First-principles data

## AlInGa2S6 (R3), ε_biax = +1.2% in the (0001) plane
DFT-PBEsol results
electron effective mass: 0.10 electron masses

## In2Ga2Sb3P (R3m), ε_biax = +1% in the (0001) plane
PBEsol+D3(BJ) results
density of states at the Fermi level: 0.109 states/eV per atom

## scandium(III) oxide (C2/m)
rigid-ion Morse (force field) results
energy relative to the Pna21 structure: 8.20 meV/atom

## L12 NbRu3, under an applied pressure of 7.5 GPa
r2SCAN+rVV10 results
density of states within about 0.2 eV of the Fermi level: 1.007 states/eV per atom
mean Fermi velocity: 5.353 10⁵ m/s

## cubic BZO (Pm-3m), Amm2 symmetry before relaxation
DFT-PBEsol results
energy relative to the P63/mmc structure: -65.00 meV/atom

## Sn2ZnO3 (P4/nmm), under an applied pressure of 1 GPa
r2SCAN+D3(BJ) results
lattice constant a: 3.848 Å
lattice constant c: 13.29 Å
density: 5.920 g/cm³
mean distance to the nearest neighbour: 2.145 Å
shortest distance from Zn to its first shell of neighbours: 1.978 Å
longest distance from Zn to its first shell of neighbours: 1.978 Å

## Hf2MnCo (I4mm)
SevenNet-l3i5 (machine-learned potential) results
bulk modulus: 169 GPa

## ordered Ga0.5Al0.5As (Pmn2_1)
MACE-MPA-0+D3(BJ) (machine-learned potential) results
elastic Debye temperature: 332.9 K

## Si2C3 (R3m), under an applied pressure of 12 GPa
DFT-PBEsol results
volume: 8.9 Å³ per atom

## nickel trialuminide (R-3m), +1.5% equibiaxial strain in (0001), other strain components zero
rSCAN results
density of states within about 0.2 eV of the Fermi level: 0.286 states/eV per atom

## B2 NiAl (Pm-3m)
PET-OMAD-S (machine-learned potential) results
volume: 11.7 Å³ per atom
measured: volume = 11.96 Å³/atom (diffraction)

## Cu2SbBr (P3m1)
PBE+D3(BJ) results
formation energy: 0.03 eV per atom